First-principles data

gamma-LiBO2, (001)-plane biaxial strain: +1.5%, cell clamped out of plane by HSE06@PBE => theoretical energy gap 9.19 eV; vs observed: unstrained LiBO2 (P21/c): optical gap = 7.56 eV (vacuum-UV transmission cutoff)
D022 NbAl3 [I4/mmm], -1% uniaxial strain along [110] by WC => theoretical energy gap 0.00 eV; vs observed: unstrained NbAl3 (phase not stated): band gap = 0 eV (metallic, no gap)
SnS [P42/mmc] by GGA-PBEsol => theoretical energy gap 0.00 eV; vs observed: SnS (orthorhombic, Pnma): band gap = 1.1 eV (approximate)
SrGaSiH [P3m1], +1% equibiaxial strain in (0001) by PBE0@PBE => theoretical energy gap 1.33 eV
wurtzite CdSe [P63mc] by r2SCAN+D3(BJ) => theoretical energy gap 1.13 eV; vs observed: band gap = 1.7 eV (hexagonal)
GaAlN2 [R-3m] by revPBE => theoretical energy gap 2.48 eV
CsCl-type MgPd [Pm-3m], +2% equibiaxial strain in (001) by DFT-LDA => theoretical energy gap 0.00 eV
In3P2Sb [I-4m2], on the lattice of In3P2As by HSE => theoretical energy gap 1.03 eV
half-Heusler LiMgP [F-43m] by GW (G0W0 from PBE) => theoretical energy gap 2.45 eV; vs observed: optical gap = 2.43 eV (taken as a direct gap, at an unstated temperature)
fluorite CaF2, (111)-plane biaxial strain: +2%, cell clamped out of plane by GW (G0W0 from PBE) => theoretical energy gap 10.37 eV; vs observed: unstrained CaF2 (Fm-3m): band gap = 12.5 eV
chalcopyrite GaAlAs2 [I-42d] by HSE03 => theoretical energy gap 1.94 eV
ZrC2 [P6/mmm], lattice fixed to that of ZrB2 by PW91 => theoretical energy gap 0.00 eV
zinc-blende ZnSe [F-43m], +2% biaxial strain in the (111) plane, other dimensions held by HSEsol => theoretical energy gap 2.12 eV; vs observed: unstrained ZnSe (F-43m): band gap = 2.6 eV (300 K)
ordered MgSe0.5S0.5 [P4/mmm] by HSE => theoretical energy gap 3.09 eV
3C-SiC [F-43m] by HSE => theoretical energy gap 2.25 eV; vs observed: band gap = 2.36 eV (3C, 298 K)
MgAl2O4 spinel, (001)-plane biaxial strain: -4.5%, cell clamped out of plane by PBE0@PBE => theoretical energy gap 8.74 eV
TiCl2 [Fm-3m] by GGA-PBEsol => theoretical energy gap 0.84 eV
InMgBi [P4/nmm] by r²SCAN => theoretical energy gap 0.00 eV
3C-GaP by HSE06@PBE => theoretical energy gap 2.25 eV; vs observed: band gap = 2.24 eV (300 K)
Rb2NaRhF6 [Fm-3m], lattice fixed to that of K2NaRhF6 by SCAN => theoretical energy gap 2.73 eV
rutile GeO2 [P42/mnm], (001)-plane biaxial strain: +1%, cell clamped out of plane by PBE0 => theoretical energy gap 4.11 eV; vs observed: unstrained GeO2 (rutile, P42/mnm): band gap = 4.68 eV (10 K, optical absorption)
AlB2N2P [P3m1] by HSE03 => theoretical energy gap 0.63 eV
PtS [P42/mmc] by HSE06@PBE => theoretical energy gap 1.54 eV; vs observed: optical gap = 0.8 eV (300 K, direct)
AlBPSb [P3m1], uniaxial strain ∥ [0001]: +0.8% by PBE0 => theoretical energy gap 1.94 eV